Computed values

| compound | symmetry | case | theory | remark | result | expt. |
|---|---|---|---|---|---|---|
| PtCu3 | Pm-3m, cubic | under uniaxial strain of +1.2% in the [001] direction | GGA-PBEsol | - | resistivity–mean free path product in the basal plane 8.423 10⁻¹⁶ Ω m²; bulk resistivity × MFP, c direction 8.847 10⁻¹⁶ Ω m²; strain energy 0.522 meV/atom; uniaxial tensile stress (negative in compression) 1.245 GPa | - |
| C54-TiSi2 | - | +2% equibiaxial strain in (001) | GGA-PBEsol | - | average volume per atom 14.3 Å3/atom | unstrained TiSi2 (Fddd): volume 14.14 Å³/atom (diffraction) |
| Mg3PbSe4 | P-43m, cubic | - | LDA | - | formation energy from the elements -0.94 eV/atom | - |
| half-Heusler TiIrSb | F-43m | - | PET-OMAD-S (machine-learned potential) | without LO-TO splitting | highest phonon wavenumber at q = 0 (without LO–TO splitting) 220 1/cm | - |
| TiWC | R3m, rhombohedral | - | r2SCAN+rVV10 | - | electronic DOS in a window of about ±0.2 eV centered on the Fermi energy 0.658 states/eV per atom; ⟨v_F⟩ 2.655 10⁵ m/s | - |
| Al3BP4 | P-43m, cubic | - | PET-OMat-S (machine-learned potential) | - | ΔH_mix relative to BP (F-43m) and AlP (F-43m) 154.9 meV/atom | - |
| TiMo3 | Cmmm, orthorhombic | - | PET-MAD-S 1.6 (machine-learned potential) | - | frequency of the lowest Γ-point optical mode (negative values denote imaginary frequencies) 109.4 1/cm | - |
| MgGeN2 | R-3m, rhombohedral | - | PBEsol on HSE06 bands with spin–orbit coupling | - | electron mobility (directional average, 300 K) 396.0 cm2/V·s; μ_n (⊥ c, T = 300 K) 442.7 cm2/V·s; 300 K electron mobility along the crystallographic c-axis 302.7 cm2/V·s; μ_e along the stress axis at room temperature 302.7 cm2/V·s; mean transverse electron mobility (⊥ to the loading axis, 300 K) 442.7 cm2/V·s; isotropically averaged hole mobility (T = 300 K) 71.59 cm2/V·s | - |
| NiRu | P4/mmm, tetragonal | - | GGA-PBE | - | calculated electronic band gap 0.00 eV | - |
| Cr | Im-3m, cubic | at a pressure of 4 GPa | GGA-PBEsol | - | average volume per atom 11.0 Å3/atom | Cr (Im-3m) at ambient pressure: volume 11.99 Å³/atom (diffraction) |
| CsCl-type CaPd | - | - | r²SCAN | - | electronic DOS in a window of about ±0.2 eV centered on the Fermi energy 0.349 states/eV per atom; ⟨v_F⟩ 7.127 10⁵ m/s; modulus of rigidity (Hill average) 21.60 GPa; polycrystalline Young's modulus (Hill) 57.93 GPa; c11 81.51 GPa; c12 50.29 GPa | - |
| A15 Mo3Al | Pm-3n | at 3 GPa | MACE-MPA-0 (machine-learned potential) | - | average volume per atom 15.2 Å3/atom | - |
| Hf4C3N | Pm-3m, cubic | - | PET-OMAD-S (machine-learned potential) | - | formation energy from the elements -1.31 eV/atom | - |
| Ru3Ag | P4/mmm, tetragonal | - | r²SCAN | - | electronic DOS in a window of about ±0.2 eV centered on the Fermi energy 1.240 states/eV per atom; ⟨v_F⟩ 3.789 10⁵ m/s; modulus of rigidity (Hill average) 106.6 GPa; polycrystalline Young's modulus (Hill) 277.1 GPa; c11 428.7 GPa; c12 122.4 GPa | - |
| TiTa2Ru3 | P4/mmm, tetragonal | - | PET-OMAD-S (machine-learned potential) | - | formation energy from the elements -0.46 eV/atom | - |
| K4BeSb2 | R-3m, rhombohedral | - | GGA-PBEsol | without LO-TO splitting | highest phonon wavenumber at q = 0 (without LO–TO splitting) 712 1/cm | - |
| HfTiSi | F-43m, cubic | - | GGA-PBEsol | without LO-TO splitting | highest phonon wavenumber at q = 0 (without LO–TO splitting) 252 1/cm | - |
| TiSiC2 | P3m1, trigonal | under uniaxial strain of +2% in the [0001] direction | GGA-PBEsol | without LO-TO splitting | highest phonon wavenumber at q = 0 (without LO–TO splitting) 717 1/cm | - |
| rock-salt ZrN | - | - | GGA-PBEsol | - | calculated density 7.397 g/cc; average nearest-neighbor distance 2.277 Å; a 4.555 Å; Zr-site bond length averaged over the 6 nearest neighbours 2.277 Å | density 7.09 g/cm³ (cubic, 298 K), a = 4.619 Å (cubic) |
| CuMgAs | P4/nmm | on the lattice of NaMgAs | revTPSS | - | calculated electronic band gap 0.00 eV | - |
| LiBSiO4 | I-4, tetragonal | -0.8% equibiaxial strain in (001) | GGA-PBEsol | without LO-TO splitting | highest phonon wavenumber at q = 0 (without LO–TO splitting) 977 1/cm | - |
| AlBAs2 | P-4m2, tetragonal | - | GW (G₀W₀@PBE) | - | calculated electronic band gap 1.17 eV | - |
| PdSe | P63/mmc | - | GGA-PBEsol | - | calculated density 8.630 g/cc; average nearest-neighbor distance 2.619 Å; a 3.823 Å; unit-cell edge length c 5.638 Å; Pd-site bond length averaged over the 8 nearest neighbours 2.669 Å | PdSe (P42/m): density 7.8 g/cm³ |
| KTcS4 | I41/a, tetragonal | - | GGA-PBEsol | - | formation energy from the elements -0.43 eV/atom | - |